First-principles data

Calculations on monoclinic Rb2WSe4 (No. 12) with DFT (PBE) yield an atomic volume of 41 A^3/atom.

Calculations on Rb2SrOs2O7 (I4/mmm) with DFT (r2SCAN) yield an atomic volume of 14 A^3/atom.

Calculations on Rb4CuO2Br2 (Ibam) with r²SCAN+rVV10 yield an atomic volume of 29 A^3/atom.

Calculations on cubic Ca12Ni6Ga (No. 204) with DFT (r2SCAN) yield an atomic volume of 27 A^3/atom.

With hybrid DFT (HSE06), we obtain for cubic Rb6TaNbSe8 (No. 216) an atomic volume of 74 A^3/atom.

Calculations on MgGa2Se4 (I-4) with DFT (PBE) yield an atomic volume of 26 A^3/atom.

With r²SCAN+D4, we obtain for BiAsTe3 (R3m) an atomic volume of 32 A^3/atom.

With DFT (PBE), we obtain for orthorhombic VNiB (No. 62) an atomic volume of 10 A^3/atom.

With r²SCAN+rVV10, we obtain for monoclinic CsClO4·H2O (No. 4) an atomic volume of 15 A^3/atom.

With r²SCAN+rVV10, we obtain for K2NiF4-type Rb2MgF4 (No. 139) an atomic volume of 16 A^3/atom.

Calculations on monoclinic MgSnO3 (No. 12) with r²SCANh yield an atomic volume of 12 A^3/atom.

Calculations on orthorhombic NaTl2LuF6 (No. 51) with DFT (r2SCAN) yield an atomic volume of 17 A^3/atom.

Calculations on monoclinic MoO3 (No. 11) with r²SCAN+rVV10 yield an atomic volume of 14 A^3/atom. As measured, MoO3 (Pnma) has a volume of 12.69 Å³/atom (diffraction).

Calculations on cubic Fe2Sb2O7 (No. 227) with r²SCAN+U yield an atomic volume of 12 A^3/atom.

With r²SCAN+U, we obtain for cubic CaNi3O4 (No. 223) an atomic volume of 10 A^3/atom.

With r²SCAN+rVV10, we obtain for orthorhombic SrZnOF2 (No. 63) an atomic volume of 13 A^3/atom.

With DFT (PBE), we obtain for YCuBeSi2 (I-4m2) an atomic volume of 15 A^3/atom.

With r²SCAN+rVV10, we obtain for Ni(NH3)2I2 (C2/m) an atomic volume of 13 A^3/atom.

Calculations on Be3HCl5 (C2/m) with r²SCAN+rVV10 yield an atomic volume of 21 A^3/atom.

Calculations on brannerite-type CuV2O6 (No. 12) with DFT (r2SCAN) yield an atomic volume of 11 A^3/atom.

Calculations on NiB2O4 (C2/c) with r²SCAN+U yield an atomic volume of 8 A^3/atom.

With hybrid DFT (HSE06), we obtain for rock-salt SrTe (Fm-3m) an atomic volume of 38 A^3/atom.

Calculations on VTcF6 (R-3) with r²SCAN+U yield an atomic volume of 13 A^3/atom.

Calculations on monoclinic ZrSeS2 (No. 11) with r²SCAN+rVV10 yield an atomic volume of 22 A^3/atom.